First-principles data

When 1T-PdSe2 is calculated with vdW-DF2, the atomic volume is 24.0 Å^3/atom. When PdSe2 (Pbca) is measured, the volume is 21.20 Å³/atom (diffraction).
When magnetite (Fe3O4) [Fd-3m, No. 227] is calculated with r2SCAN meta-GGA, the atomic volume is 10.8 Å^3/atom. In experiments on it, the volume is 10.50 Å³/atom (diffraction).
When K2Pd3Se4 [Fmmm] is calculated with rMS-RPBEl, the atomic volume is 28.7 Å^3/atom.
We ran r2SCAN meta-GGA on monoclinic Cd4Mg2S3Se3 [P2/m, No. 10] and found that its atomic volume is 20.9 Å^3/atom.
When Li2H4O2BrI [Pmm2] (+0.5% uniaxial strain along [001]) is calculated with r2SCAN+D3(BJ), the atomic volume is 13.8 Å^3/atom.
When tetragonal GaN [P42/mnm, No. 136] is calculated with MACE-MPA-0 (machine-learned potential), the atomic volume is 12.1 Å^3/atom. Experimentally, GaN (P63mc) has a volume of 11.52 Å³/atom (diffraction).
When orthorhombic LaSe2 [Immm, No. 71] (+2.25% equibiaxial strain in (010)) is calculated with r2SCAN0+SOC, the atomic volume is 30.6 Å^3/atom.
When hexagonal Ag3In2Sr [P6/mmm, No. 191] is calculated with DFT (PBEsol), the atomic volume is 22.7 Å^3/atom.
When Cd3Zn2S4Se [R3m] is calculated with AM05, the atomic volume is 23.3 Å^3/atom.
When tetragonal InAuCa2 [P4/mmm, No. 123] is calculated with r2SCAN meta-GGA, the atomic volume is 25.9 Å^3/atom.
We ran optPBE-vdW on orthorhombic Co4Pd3Ni [C222, No. 21] and found that its atomic volume is 12.9 Å^3/atom.
We ran r2SCAN meta-GGA on tetragonal In3CuP2S2 [P-4m2, No. 115] and found that its atomic volume is 23.5 Å^3/atom.
We ran r2SCAN meta-GGA on tetragonal Ni2SrAs2 [I4/mmm, No. 139] and found that its atomic volume is 18.2 Å^3/atom.
We ran PET-MAD-S 1.6 (machine-learned potential) on cubic SrNaP [F-43m, No. 216] and found that its atomic volume is 29.1 Å^3/atom.
When Ga4As3P [Cm] is calculated with DFT (PBEsol), the atomic volume is 22.0 Å^3/atom.
When WNbCSn [P-6m2] is calculated with r2SCAN meta-GGA, the atomic volume is 15.3 Å^3/atom.